First-principles data

We ran r²SCAN+rVV10 on In2PbCl2Br2 in C2/m and found that its bulk modulus B0 is 18 GPa.
When CaFeMnP2 in I-4m2 is calculated with r²SCAN+SOC, the density of states within about 0.2 eV of the Fermi energy is 0.835 states/eV per atom.
When MgTaRu2 in Fm-3m is calculated with r2SCAN, the V/N is 15.1 A^3/atom.
We ran PBEsol on ScMn2Si2 in I4/mmm and found that its heat of formation is -0.62 eV per atom.
When Zr2VC3 in Immm is calculated with HSE06, the density of states within about 0.2 eV of the Fermi energy is 0.268 states/eV per atom.
We ran HSE12 on NiTe2 in Pa-3 (on the lattice of PdTe2) and found that its calculated E_gap is 0.00 eV. Experiment gives unstrained NiTe2 (P-3m1) a band gap of 0 eV (a metal, no gap).
When Mg3ZnSe4 in R-3m is calculated with PBEsol, the wavenumber of the lowest-lying optical phonon at the Brillouin zone centre (negative if imaginary) is 52.66 cm^-1.
We ran HSE06 on InAl2P3 in I-4m2 and found that its calculated E_gap is 2.26 eV.
We ran PBEsol on In3Al3P2Sb4 in P3m1 and found that its wavenumber of the lowest-lying optical phonon at the Brillouin zone centre (negative if imaginary) is 25.49 cm^-1.
When Ca2AsPS6 in R3 is calculated with LDA, the me* is 0.95 m_0.
We ran HLE17 on ZrO2 in P42/nmc (+2% biaxial strain in the (100) plane, other dimensions held) and found that its calculated minimum direct band gap is 4.279 eV. As measured, ZrO2 (tetragonal, P42/nmc) has a smallest direct gap of 5.87 eV (film, nanostructure, 5 nm layers in Al2O3 nanolaminate, Al2O3 absorption subtracted, optical transmission and reflection).
When SrIn2O4 in Cmcm is calculated with r2SCAN, the heat of formation is -2.20 eV per atom.
When Li3AgAu2At6 in P31m is calculated with r2SCAN, the V/N is 37.0 A^3/atom.
When Y4ZrNbZn6 in C2/m is calculated with PBEsol+DMFT, the largest local d moment surviving at long times in the paramagnet is 0.409 μB, the largest instantaneous d-shell magnetic moment is 1.905 μB and the quasiparticle mass renormalisation is 1.054.
We ran r²SCAN+rVV10 on Cd2MnI5Cl in Cm (+1.5% uniaxial strain along [100]) and found that its wavenumber of the lowest-lying optical phonon at the Brillouin zone centre (negative if imaginary) is 37.75 cm^-1.
We ran HSE06 on HgIn2Se4 in P-42m and found that its V/N is 29.6 A^3/atom. When HgIn2Se4 (I-4) is measured, the volume is 28.00 Å³/atom (diffraction).